First-principles data

crystal & symmetry & system & functional & result & expt. \\
\hline
MgMnTe$_{2}$ & #115 & uniaxially strained by -1.2% along [001] & DFT-LDA & largest atomic spin magnetic moment 3.979 μB & - \\
RbV4O10 & C2/m & - & PBE+U & largest atomic spin magnetic moment 0.510 μB & - \\
CuCrO$_{2}$ (copper(I) chromite) & #12 & under biaxial strain of -0.5% in the (001) plane & DFT (PBEsol) & largest atomic spin magnetic moment 2.646 μB; energy relative to the unstrained structure 0.383 meV atom⁻¹; average of the two in-plane principal stresses (tension taken as positive) -0.987 GPa & unstrained CuCrO2 (R-3m): ordered moment = 2.8 μB (single crystal, for Cr, 5 K, neutron diffraction) \\
TiCl$_{2}$ (titanium(II) chloride) & #225 & - & DFT-LDA & largest atomic spin magnetic moment 1.884 μB & - \\